PBEsol predicts that MnCo2Fe3 [P-3m1] has a crystallographic density D_x of 8.526 g/cm^3, an avg. NN distance r_NN of 2.427 Å, a cell length a of 3.968 Å, a lattice constant c of 4.863 Å and a Mn-site bond length averaged over the 14 nearest neighbours of 2.591 Å.

PBEsol gives AlInO3 [P63/mmc] a crystallographic density D_x of 5.767 g/cm^3, an avg. NN distance r_NN of 1.940 Å, a cell length a of 3.256 Å, a lattice constant c of 11.91 Å and an Al-site bond length averaged over the 5 nearest neighbours of 1.881 Å.

PBEsol gives Pt2Co2SiGe [P3m1] a crystallographic density D_x of 12.60 g/cm^3, an avg. NN distance r_NN of 2.360 Å, a cell length a of 3.927 Å, a lattice constant c of 6.009 Å and a d_avg (Pt site to first-shell neighbours) of 2.793 Å.

PBEsol gives Na3N [P63/mmc] a crystallographic density D_x of 2.137 g/cm^3, an avg. NN distance r_NN of 2.494 Å, a cell length a of 4.391 Å, a lattice constant c of 7.724 Å and a N-site bond length averaged over the 11 nearest neighbours of 2.717 Å.

LDA gives C40 NbSi2 a crystallographic density D_x of 5.803 g/cm^3, an avg. NN distance r_NN of 2.562 Å, a cell length a of 4.753 Å, a lattice constant c of 6.542 Å and a Nb-site bond length averaged over the 10 nearest neighbours of 2.683 Å. Experiment gives it a density of 5.69 g/cm³ (hexagonal, from X-rays) and a = 4.8, c = 6.6 Å (hexagonal).

rev-vdW-DF2 predicts that AlB2As3 [Cmcm] has a crystallographic density D_x of 3.733 g/cm^3, an avg. NN distance r_NN of 2.019 Å, a cell length a of 3.563 Å, a lattice constant b of 19.19 Å, a lattice constant c of 7.114 Å and a d_avg (As site to first-shell neighbours) of 1.995 Å.

PBE gives NbZrCN [R3m] a crystallographic density D_x of 7.408 g/cm^3, an avg. NN distance r_NN of 2.251 Å, a cell length a of 3.212 Å, a lattice constant c of 15.81 Å and a Zr-site bond length averaged over the 6 nearest neighbours of 2.302 Å.

PBEsol predicts that δ-SbNi3 has a crystallographic density D_x of 9.960 g/cm^3, an avg. NN distance r_NN of 2.551 Å, a cell length a of 4.220 Å, a lattice constant b of 5.255 Å, a lattice constant c of 4.478 Å and a Sb-site bond length averaged over the 12 nearest neighbours of 2.606 Å. In the lab, SbNi3 (Pmmn) shows a = 4.301, b = 5.35, c = 4.526 Å (diffraction, on the paper's own axes).

PBE+D3(BJ) gives Ga2SeTe2 [R-3m] a crystallographic density D_x of 6.486 g/cm^3, an avg. NN distance r_NN of 2.737 Å, a cell length a of 3.967 Å, a lattice constant c of 26.69 Å and a Ga-site bond length averaged over the 6 nearest neighbours of 2.770 Å.

PBEsol predicts that Be4TeSe3 [P-43m] has a crystallographic density D_x of 4.573 g/cm^3, an avg. NN distance r_NN of 2.263 Å, a cell length a of 5.259 Å and a Be-site bond length averaged over the 4 nearest neighbours of 2.279 Å.

PBEsol predicts that TaLaMg2O6 [C2/m] has a crystallographic density D_x of 5.776 g/cm^3, an avg. NN distance r_NN of 2.008 Å, a cell length a of 10.86 Å, a lattice constant b of 5.337 Å, a lattice constant c of 5.194 Å and an angle β between the conventional lattice vectors a and c of 117.5 degrees.

r2SCAN predicts that Zn3HgSe4 [P3m1] has a crystallographic density D_x of 6.075 g/cm^3, an avg. NN distance r_NN of 2.478 Å, a cell length a of 4.076 Å, a lattice constant c of 13.54 Å and a Se-site bond length averaged over the 4 nearest neighbours of 2.514 Å.

r2SCAN gives Mg3P2 [Pn-3m] a crystallographic density D_x of 2.093 g/cm^3, an avg. NN distance r_NN of 2.590 Å, a cell length a of 5.982 Å and a Mg-site bond length averaged over the 4 nearest neighbours of 2.590 Å. Experiment gives Mg3P2 (Pn-3m) a = 5.92 Å (diffraction). Experiment gives Mg3P2 (Ia-3) a density of 2.055 g/cm³.

PBEsol gives Rh3Pd [Pm-3m] a crystallographic density D_x of 12.53 g/cm^3, an avg. NN distance r_NN of 2.689 Å, a cell length a of 3.803 Å and a Rh-site bond length averaged over the 12 nearest neighbours of 2.689 Å.

PBEsol predicts that GaAlNSb [P3m1] has a crystallographic density D_x of 5.263 g/cm^3, an avg. NN distance r_NN of 2.117 Å, a cell length a of 3.551 Å, a lattice constant c of 6.718 Å and a N-site bond length averaged over the 4 nearest neighbours of 2.044 Å.

PBE+D3(BJ) predicts that rock-salt AgI has a crystallographic density D_x of 7.115 g/cm^3, an avg. NN distance r_NN of 3.015 Å, a cell length a of 6.029 Å and a minimum nearest-neighbour distance for Ag of 3.015 Å. Measurements on AgI (phase not stated) find a density of 5.68 g/cm³ (298 K).

PBEsol predicts that TaTiZrN3 [P-3m1] (33% unlike-species pairs, P-3m1 ordering) has a crystallographic density D_x of 9.542 g/cm^3, an avg. NN distance r_NN of 2.171 Å, a cell length a of 3.094 Å and a lattice constant c of 15.20 Å.

PBE+D3(BJ) predicts that ReSnS3Te [P3m1] has a crystallographic density D_x of 6.758 g/cm^3, an avg. NN distance r_NN of 2.603 Å, a cell length a of 3.307 Å, a lattice constant c of 13.71 Å and a Sn-site bond length averaged over the 6 nearest neighbours of 2.927 Å.

r2SCAN predicts that InKCs2I6 [Fm-3m] ((001) plane strained biaxially by -2.4%) has a crystallographic density D_x of 4.179 g/cm^3, an avg. NN distance r_NN of 3.213 Å, a shortest bond length from K to its first coordination sphere of 3.227 Å, a maximum distance from K to its first-shell neighbors of 3.355 Å and a (001) out-of-plane strain of 0.936 %.

PBE predicts that IrRuO3 [R3c] has a crystallographic density D_x of 10.33 g/cm^3, an avg. NN distance r_NN of 2.058 Å, a cell length a of 5.350 Å, a lattice constant c of 13.28 Å and an Ir-site bond length averaged over the 6 nearest neighbours of 2.088 Å.

LDA gives L12 FeNi3 [Pm-3m] (+1% [001] uniaxial strain) a crystallographic density D_x of 9.359 g/cm^3, an avg. NN distance r_NN of 2.430 Å, a shortest bond length from Ni to its first coordination sphere of 2.430 Å, a maximum distance from Ni to its first-shell neighbors of 2.447 Å and an average strain perpendicular to the loading direction of -0.350 %.

PBE gives rock-salt InN a crystallographic density D_x of 8.260 g/cm^3, an avg. NN distance r_NN of 2.348 Å, a cell length a of 4.697 Å and an In-site bond length averaged over the 6 nearest neighbours of 2.348 Å. As measured, InN (P63mc) has a density of 6.81 g/cm³ (298 K).

LDA predicts that Zn3Cs2N2Se [P6/mmm] has a crystallographic density D_x of 4.320 g/cm^3, an avg. NN distance r_NN of 2.387 Å, a cell length a of 6.180 Å, a lattice constant c of 6.612 Å and a Se-site bond length averaged over the 6 nearest neighbours of 3.568 Å.

PBE gives Ni2SrAs2 [I4/mmm] a crystallographic density D_x of 6.459 g/cm^3, an avg. NN distance r_NN of 2.564 Å and a cell length a of 4.174 Å. Experiment gives it a = 4.137, c = 10.188 Å (ThCr2Si2-type tetragonal, single crystal, 124 K, single-crystal x-ray diffraction).